crystal; space group; case; functional; remark; result; experiment
TiWCN; R3m, No. 160; -; DFT (PBE); -; average volume per atom 10.2 A^3/atom; -
GdYN2; P-6m2, No. 187; under 15 GPa pressure; AM05+U; -; average volume per atom 15.7 A^3/atom; -
Ca3SbN; Pm-3m; +1% uniaxial strain along [110]; DFT (PBE); -; average volume per atom 23.4 A^3/atom; unstrained Ca3SbN (Pm-3m): volume = 22.87 Å³/atom (diffraction)
Ge2NCl; -; sheet; HSE06@PBE; -; calculated Eg 1.19 eV; -
Mn2CoPtNi4; Pmm2, No. 25; -; PET-OMat-S (machine-learned potential); -; average volume per atom 11.9 A^3/atom; -
BiFeO2S; P4mm; -; hybrid DFT (HSE06); -; calculated Eg 2.69 eV; -
Cu3AgI4; P-43m, No. 215; -; DFT (PBEsol); -; formation energy per atom -0.29 eV atom⁻¹; -
GeWO5; I4mm; at 2 GPa; DFT (PBE); -; average volume per atom 16.3 A^3/atom; -
ordered Hf0.25Zr0.75O2; Pm, No. 6; -2.4% equibiaxial strain in (001); HSE06@PBE; -; calculated Eg 6.21 eV; -
BN (boron nitride); P-6m2, No. 187; +1% [11-20] uniaxial strain, lateral dimensions fixed; GFN1-xTB (tight binding); without LO-TO splitting; top zone-centre optical mode 1232 1/cm; unstrained BN (hexagonal, AA' stacking, P63/mmc): highest zone-centre phonon = 1366 cm⁻¹ (Raman spectroscopy)
MoFeB; P-62m, No. 189; -; DFT (PBEsol); -; "mean density of states in a window of roughly ±0.2 eV centred on EF 0.542 states/eV per atom; DOS spin polarization near EF 4.87 %; highest spin magnetic moment among all atomic sites 1.123 μB"; -
rock-salt CrN; Fm-3m; -; PET-OMat-S (machine-learned potential); not the ground state; B0 200 GPa; bulk modulus = 257 GPa (powder, 300 K, synchrotron X-ray diffraction in a large-volume press)
LaY2ScO6; P3m1; -; LAK; doubtful; direction-averaged hole mass mh (harmonic mean) 1.711 m0; -
NbSiC2; P3m1; P3m1 order with 25% unlike pairs; PET-OMAD-S (machine-learned potential); -; average volume per atom 12.2 A^3/atom; -
ordered Sn0.625Ge0.375; Cm, No. 8; -; DFT (PBEsol); -; average volume per atom 30.0 A^3/atom; -
ordered Mg0.25Cd0.5Zn0.25Te; Cm, No. 8; -; DFT-LDA; -; direction-averaged hole mass mh (harmonic mean) 0.191 m0; -
CsCl-type cesium auride; -; +2% uniaxial deformation along [110]; DFT (PBE); -; calculated smallest valence-to-conduction band gap at the same k-point 1.760 eV; -
ordered InAs0.75P0.25; P-43m, No. 215; -; PET-MAD-S 1.6 (machine-learned potential); -; B0 58 GPa; -
ordered W0.5Mo0.5SSe; Pm, No. 6; -; r2SCAN+D3(BJ); -; direction-averaged hole mass mh (harmonic mean) 0.777 m0; -
AgCrS2 (silver chromium disulfide); P-3m1, No. 164; -; PBEsol+U; -; highest spin magnetic moment among all atomic sites 2.920 μB; AgCrS2 (R3m): ordered moment = 2.66 μB (for Cr, at 1.5 K, by neutron diffraction, on a powder)
SnP3 (tin triphosphide); R-3m, No. 166; +3% uniaxial deformation along [0001]; PET-OMat-S (machine-learned potential); without LO-TO splitting; top zone-centre optical mode 399 1/cm; -
alpha-cristobalite silica; P4_12_12, No. 92; +2% uniaxial deformation along [110]; DFT (r2SCAN); -; direction-averaged hole mass mh (harmonic mean) 1.711 m0; -
Pd4Ni3; R-3m, No. 166; +3% equibiaxial strain in (0001); DFT (PBEsol); -; net magnetization 0.51 μ_B/atom; -
AlB3N4; P-6m2, No. 187; -; rev-vdW-DF2; -; average volume per atom 10.7 A^3/atom; -